DFT results

With DFT (PBEsol), we obtain for CoNiPtCu3 [P3m1] ((1,1) superlattice) an E_form of 0.0 eV per atom.
With DFT (PBE), we obtain for Ta [Im-3m] an average volume per atom of 18 Å³ per atom. When it is measured, the volume is 18.01 Å³/atom (diffraction).
Calculations on a 2D form of BN (bilayer, 180° twist, N on top of B) with non-SCC DFTB+LJ (tight binding) yield a calculated bandgap of 4.0 eV.
With DFT (PBEsol), we obtain for CsSnIClBr [Pmmm] ((3,3) superlattice) (remark: doubtful: the k-mesh, or the interpolation on it, may be too coarse) an average volume per atom of 39 Å³ per atom.
With DFT (PBE), we obtain for WZ AlAs a directionally averaged hole effective mass (harmonic mean) of 0.274 mₑ.
With DFT (PBEsol), we obtain for CoPtNi [P3m1] a magnetic moment per atom of 0.9 μB/atom.
With PET-MAD-S 1.6+D3(BJ) (machine-learned potential), we obtain for Sc4AlGaN6 [Pmmm] ((1,1) superlattice) an average volume per atom of 10 Å³ per atom.
With r2SCAN+rVV10, we obtain for BaAl2Ga2 [I4/mmm] ((1,1) superlattice) a DOS within ~0.4 eV of E_F of 0.270 states/eV per atom.
With MS2, we obtain for a sheet of TaS2 an electron work function of 6.0 eV.
With MEAM (force field), we obtain for MnCo3 [Pmm2] a VRH shear modulus G of 70.55 GPa, a polycrystalline Young's modulus (Hill) of 188.1 GPa and a Γ-point frequency of the computational cell's topmost phonon branch of 263.6 cm-1.
With rev-vdW-DF2, we obtain for HfSnS2Se2 [P3m1] a calculated bandgap of 0.5 eV.
Calculations on a 2D form of InGaSe2 (2L, θ = 180°, Se atop Se) with SevenNet-0+D3(BJ) (machine-learned potential) yield a bilayer binding energy of 0.177 J/m^2.
With DFT-LDA, we obtain for a sheet of InTe (two layers, turned 180°, Te over Te) an ionization potential (IP) of 5.3 eV.
Calculations on InAlGaN3 [Pmm2] ((2,2) superlattice) with DFT (PBEsol) yield an average volume per atom of 12 Å³ per atom.
With DFT-LDA, we obtain for a sheet of BiSbSe3 (two layers, turned 180°, Se over Bi) (remark: doubtful) an ionization potential (IP) of 5.7 eV.
With PET-OMAD-S (machine-learned potential), we obtain for TiPtSiGe [P21] ((2,2) superlattice) an E_form of -0.6 eV per atom.